r²SCAN predicts that Ti2Ac2As2O3 (I4/mmm, tetragonal) has a calculated electronic band gap of 0.0 eV.
r2SCANh predicts that hexagonal Li2O2 has a calculated electronic band gap of 4.1 eV. In the lab, it shows an optical gap of 3.0 eV (powder, 295 K, UV/Vis diffuse reflectance).
r²SCAN predicts that RhKF4 (Cmcm, orthorhombic) has an E_form of -2.2 eV atom⁻¹.
GGA-PBE predicts that VTiSc3Si4 (P21, monoclinic) has an E_form of -0.7 eV atom⁻¹.